| Crystal | Symmetry | Case | Functional | Calculated electronic band gap [eV] | experiment |
|---|---|---|---|---|---|
| orthorhombic POI₃ | #31 | ε_[001] = +0.5%, uniaxial | r²SCAN+D3(BJ) | 2.27 | - |
| IrCuZn6 | Pmm2 | - | DFT-r2SCAN | 0.00 | - |
| monoclinic PdV₂S₆ | #12 | - | PBEsol+DMFT | 0.00 | - |
| tetragonal LaPdAuSn₂ | #129 | +1.5% strain along [110], no Poisson relaxation | DFT-r2SCAN | 0.00 | - |
| MoPt | Pmma | +0.5% uniaxial strain along [100] | DFT-HSE06 | 0.00 | - |
| C7H8Te | P21 | - | HSE06+D3(BJ) | 3.59 | - |
| tetragonal ZrPt₆Ag | #123 | +2.4% biaxial strain parallel to (001), zero out-of-plane strain | DFT-HSE06 | 0.00 | - |
| rhombohedral Hf₅C₄O | #166 | - | r²SCAN+D3(BJ) | 0.00 | - |
| LiBi2NbO6 | R3 | - | PBE0 | 5.13 | - |
| rhombohedral Pb₃CdS₂Se₂ | #160 | ε_biax = -0.75% in the (11-20) plane | GW (G0W0 from r²SCAN) | 1.00 | - |
| monoclinic calcium selenite | #14 | - | DFT (LDA) | 4.25 | - |
| B2 MnRh | - | - | DFT-HSE06 | 0.00 | - |
| trigonal W₂CrSe₄Te₂ | #156 | - | DFT-r2SCAN | 0.72 | - |
| cubic Co₂MnGa | #221 | - | SOGGA | 0.00 | Co2MnGa (L2_1 full Heusler, Fm-3m): band gap = 0 eV (metallic, no gap) |
| tetragonal MnCuSn | #107 | at 8 GPa | PBEsol+DMFT | 0.00 | - |
| orthorhombic thiocarbamide | #18 | at 0.5 GPa | M06-SX | 4.48 | - |
| monoclinic ruthenium tetraoxide | #15 | at 1.5 GPa | ωB97X | 8.59 | - |
| BaMgNH | P63mc | - | DD-r²SCANH | 3.15 | - |
| WMo3S2Se6 | P3m1 | - | DFT-r2SCAN | 0.82 | - |
| ReO3-type tungstia | - | +4.5% [110]/[001] shear strain | DFT-r2SCAN | 0.89 | unstrained WO3 (P21/c): band gap = 2.7 eV |
| orthorhombic CsMg₃ZnNAs₂ | #25 | - | DFT-HSE06 | 0.61 | - |
| trigonal InAl₅SbAs₅ | #156 | at 1 GPa | PBE0 | 1.93 | - |
| Sn2S3Se | C2/m | +2% biaxial strain in the (001) plane, other dimensions held | HSE06+D3(BJ) | 1.59 | - |
| Cu2SiSe3 | Cc | - | AM05 | 0.37 | - |
| rhombohedral Rh₂CoPtAl₄ | #166 | ε_biax = -2% in the (0001) plane | DFT-HSE06 | 0.00 | - |
| Cu3SbSe4 | Amm2 | - | DFT-r2SCAN | 0.00 | Cu3SbSe4 (I-42m): band gap = 0.3 eV (direct, approximate) |
| rhombohedral Sr₃Bi₂Se₄Te₂ | #166 | - | DD-RSH-CAM+SOC | 0.55 | - |
| rhombohedral CaZnAsH | #166 | - | DFT-PBEsol | 0.64 | - |
| monoclinic C₂As₂F₁₂N₂Te₄ | #14 | at 3 GPa | r²SCAN+D3(BJ) | 1.56 | - |
| monoclinic IrFe₅ | #12 | - | DFT-r2SCAN | 0.00 | - |
| tetragonal TiAu₂In | #123 | - | DFT-PBEsol | 0.00 | - |
| M'-YTaO4 | P2/c | - | LAK | 4.73 | optical gap = 5.1 eV (at an unstated temperature, from absorption and luminescence, on a powder) |